We ran HSE06 on tetragonal Y₄Ti₄Sn₃Ge (I4mm) and found that its calculated band gap is 0.00 eV.
We ran HSEsol+SOC on hexagonal SrPt₃Sn₂ (P6/mmm) and found that its calculated band gap is 0.00 eV.
When CsRbK2I4 (P2/m) is calculated with r2SCAN, the calculated band gap is 4.45 eV.
When orthorhombic YSc₂InN₄ (Pmm2) (+2% biaxial strain in the (010) plane) is calculated with HSE06, the calculated band gap is 1.73 eV.
We ran PBEsol on tetragonal platinous sulfide (-2.4% biaxial strain in the (110) plane, other dimensions held) and found that its calculated band gap is 0.65 eV. As measured, unstrained PtS (P42/mmc) has an optical gap of 0.8 eV (298 K).
We ran HSE06 on tetragonal Al₄CN₂O (I-42m) and found that its calculated band gap is 3.04 eV.
When hexagonal yttrium dialuminide (YAl₂) (P6/mmm) is calculated with HSE06, the calculated band gap is 0.00 eV. As measured, YAl2 (Fd-3m) has a band gap of 0 eV (a metal, no gap).
We ran HSE06 on hexagonal Al₄SiC₄ (P6₃mc) (+1.5% biaxial strain in the (0001) plane) and found that its calculated band gap is 1.94 eV. Experimentally, unstrained Al4SiC4 (hexagonal wurtzite-type Al4SiC4, P63mc) has a band gap of 2.5 eV (phase modulated spectroscopic ellipsometry).